Calculated properties

Compound  Symmetry  System  Theory  Volume per atom [Å³/atom]  measured
PbRuO3  P63/mmc  -  r²SCAN  12.6  -
tetrafluoroethene  P21/c, monoclinic  at 2 gigapascals  HSE06+D3  11.4  -
Sc3S4  C2/m, monoclinic  (010) biaxial strain, ε = -1.5%  PBEsol  18.9  -
YSc2Ga3N6  Cm  -  PBEsol  11.1  -
Al2Mo2AgCu3  P4mm, tetragonal  -  SG4  13.8  -
Mg2Cd3Se3Te2  R3m, rhombohedral  (10-10) biaxial strain, ε = -4.5%  PBEsol  28.5  -
NbSiC2  P3m1  -  PBEsol  12.1  -
Ge5Si7C4  Pm, monoclinic  -  PBEsol  15.4  -
Ba2InBiO6  P4/mmm, tetragonal  P4/mmm ordering, 33% unlike pairs  MS0  15.5  -
LaCoGe2  Cmcm  -  PBEsol  18.7  -
Zr2PtNi  Amm2, orthorhombic  -  r²SCAN  18.0  -
bcc elemental silver  -  at 2.5 gigapascals  SCC-DFTB (tight binding)  18.8  Ag (Fm-3m) at ambient pressure: volume = 17.06 Å³/atom (diffraction)
TaWMoN3  R3, rhombohedral  -  PBEsol  10.1  -
Au2N4TeSe  P1, triclinic  -  r2SCAN+D3(BJ)  24.0  -
Ca2Au2Ga3Al  Cm  -  SevenNet-0 (machine-learned potential)  20.4  -
As2SSe2  R-3m, rhombohedral  -  HSE06+D3  21.9  -